Calculated properties

Formula, Symmetry, Functional, Remark, Formation enthalpy [eV atom⁻¹], observed
HfNbC, No. 160, PET-MAD-S 1.6 (machine-learned potential), -, -0.7, -
TiH2, No. 136, r²SCAN, -, -0.3, TiH2 (phase not stated): formation enthalpy = -144 kJ/mol (298 K)
Ga3Ni2, No. 164, PBE, -, -0.4, -
Ni3CuIn2, No. 187, r²SCAN, -, 0.0, -
zircon-type LuVO4, No. 141, PBEsol, -, -3.1, -
Ir3Sn2S2, R-3m, PW91, -, -0.2, -
RuAgPt2, No. 156, SevenNet-0 (machine-learned potential), -, 0.2, -
TiMo2CN2, P-6m2, PBE, -, -0.8, -
CuPt-ordered InGaP2, R3m, r²SCAN, doubtful: it includes the strain energy of another functional's geometry, -0.4, -
InBNAs, No. 160, PET-OMAD-S (machine-learned potential), -, -0.1, -
TiCu, No. 62, PET-OMAD-S (machine-learned potential), -, -0.1, "TiCu (P4/nmm): formation enthalpy = -22.2 kJ/mol (powder, calorimetry)"
Heusler TiRu2Al, No. 225, LDA, -, -0.7, -
VNbCN, No. 160, PW91, doubtful: it includes the strain energy of another functional's geometry, -0.9, -
ZrTa2B6, R-3m, PBEsol, -, -0.8, -
SrCu2Si2, No. 139, PET-OMAD-S (machine-learned potential), -, -0.4, -
HfNb3C4, No. 221, LDA, -, -0.7, -
Na3VSe4, No. 217, PET-MAD-S 1.6 (machine-learned potential), -, -1.1, -
CsCl-type PdCu, -, PBE, -, -0.1, "formation enthalpy = -25.3 kJ/mol, or -0.131 eV/atom"
WTiCSi, No. 25, PET-OMat-S (machine-learned potential), -, -0.2, -
SrSnGe, No. 187, PBE, -, -0.4, -
Heusler ScPd2Al, No. 225, r²SCAN, doubtful: it includes the strain energy of another functional's geometry, -1.0, -
GaAl2N3, No. 119, LDA, -, -1.4, -
CdSe, No. 194, PET-MAD-S 1.6 (machine-learned potential), -, -0.6, "CdSe (α, P63mc): formation enthalpy = -146.2 kJ/mol (298.15 K, vapour pressure)"
NiSn2, P-3m1, r²SCAN, -, 0.0, -
Mg6Bi3Sb, No. 8, PBEsol, -, -0.3, -
TiNi2B, No. 225, r²SCAN, -, -0.2, -
SrSn2Sb2, No. 164, PBE, -, -0.3, -
L10 NiCu, -, LDA, -, 0.1, -
Sc2BC2, No. 139, PET-OMAD-S (machine-learned potential), -, -0.6, -
VFe2In, No. 225, r²SCAN, doubtful: it includes the strain energy of another functional's geometry, 0.3, -
LaAuGe, No. 186, PET-OMat-S (machine-learned potential), -, -0.9, -
TiRuNiSi2, No. 119, LAK, doubtful: it includes the strain energy of another functional's geometry, -0.5, -